DFT results

With DFT (r2SCAN), we obtain for LaTaO4 in Cmc21 a mean atomic volume of 13.7 Å^3/atom. Experimentally, it has a volume of 13.70 Å³/atom (diffraction).

With DFT (r2SCAN), we obtain for LiAu2Sb2 in I4/mmm (at a pressure of 0.5 GPa) a mean atomic volume of 24.8 Å^3/atom.

With DFT-PBEsol, we obtain for AgCu4NiSn2 in Pm (+1.6% equibiaxial strain in (010)) a mean atomic volume of 14.5 Å^3/atom.

With DFT-PBEsol, we obtain for chalcopyrite BeSiN2 in I-42d (ε_[001] = +1.6%, uniaxial) a mean atomic volume of 8.4 Å^3/atom. As measured, unstrained BeSiN2 (Pna21) has a volume of 8.36 Å³/atom (diffraction).

With rev-vdW-DF2, we obtain for Ni3S2 in R32 (-1.5% equibiaxial strain in (0001)) a mean atomic volume of 13.0 Å^3/atom. As measured, unstrained Ni3S2 (R32) has a volume of 13.50 Å³/atom (diffraction).

Calculations on Ge2HfN4 in P2_1/m with PET-MAD-S 1.6 (machine-learned potential) yield a mean atomic volume of 13.6 Å^3/atom.

With MACE-MPA-0 (machine-learned potential), we obtain for Mg2SnGeO6 in R3 (ε_[1-100] = -1.6%, uniaxial) a mean atomic volume of 10.8 Å^3/atom.

Calculations on FeNbO4 in Cmmm (AFM, alternating (001) planes) with DFT (LDA) yield a mean atomic volume of 10.6 Å^3/atom. When FeNbO4 (P2/c) is measured, the volume is 10.82 Å³/atom (diffraction).

Calculations on Ti4C3N in R-3m (-1.5% equibiaxial strain in (0001)) with DFT-PBE yield a mean atomic volume of 9.8 Å^3/atom.

With MACE-MPA-0+D3(BJ) (machine-learned potential), we obtain for SrPbZr2O6 in P4/mmm a mean atomic volume of 14.6 Å^3/atom.

With PET-OMat-S (machine-learned potential), we obtain for NaBi2 in Fd-3m a mean atomic volume of 34.7 Å^3/atom.

With DFT (LDA), we obtain for Cr5NiTe6 in P-3m1 a mean atomic volume of 18.9 Å^3/atom.

With DFT-PBE, we obtain for Cu4OS in P-43m (ε_[111] = -1%, uniaxial) a mean atomic volume of 16.3 Å^3/atom.

Calculations on YNbO4 in P2_1 (at a pressure of 1.5 GPa) with DFT-PBEsol yield a mean atomic volume of 11.6 Å^3/atom. Experimentally, YNbO4 (C2/c) at ambient pressure has a volume of 12.22 Å³/atom (diffraction).

Calculations on Ag2CuSn in P3m1 with PET-MAD-S 1.6 (machine-learned potential) yield a mean atomic volume of 18.0 Å^3/atom.

Calculations on Hf2CN in R-3m with rSCAN yield a mean atomic volume of 11.9 Å^3/atom.